Simulation summary

- RuPtGeSi (space group P2_1, no. 4), (010) in-plane biaxial strain of +3%: GGA-PBE theoretical band gap 0.00 eV
- GeTi3O8 (space group P-4m2), on the lattice of HfTi3O8: GGA-PBEsol theoretical band gap 2.00 eV
- Al2B4N3As3 (space group Amm2): HSEsol theoretical band gap 1.09 eV
- Hf2TaNbC4 (space group C2/m, no. 12): BLYP theoretical band gap 0.00 eV
- Sn4SeS3 (space group Pm-3m): PBE+SOC (remark: doubtful: the gap is so narrow that the bands may be crossed or inverted) theoretical band gap 0.11 eV [experiment: SnS0.75Se0.25 (alloy, orthorhombic, Pnma): smallest direct gap = 1.2 eV (film, UV-Vis transmission)]
- GeSi2O6 (space group C2, no. 5), keeping the SnSi2O6 lattice: LDA theoretical band gap 4.08 eV
- Zr3Fe4Sb2 (space group P-62m, no. 189), pressurized to 4.5 GPa: GGA-PBE theoretical band gap 0.00 eV
- InGaSe2 (space group P-3m1): HSE06@PBE theoretical band gap 1.03 eV
- GaS, two-dimensional crystal: PBE+D3(BJ) theoretical band gap 2.55 eV
- Cr3MnSe4 (space group P2/m, no. 10), +2.4% uniaxial strain parallel to [100]: r²SCAN theoretical band gap 0.00 eV
- In2GaYN4 (space group Pm, no. 6), pressurized to 1.5 GPa: HSE06@PBE theoretical band gap 1.70 eV
- AsP3 (space group Cm, no. 8): r²SCAN theoretical band gap 0.21 eV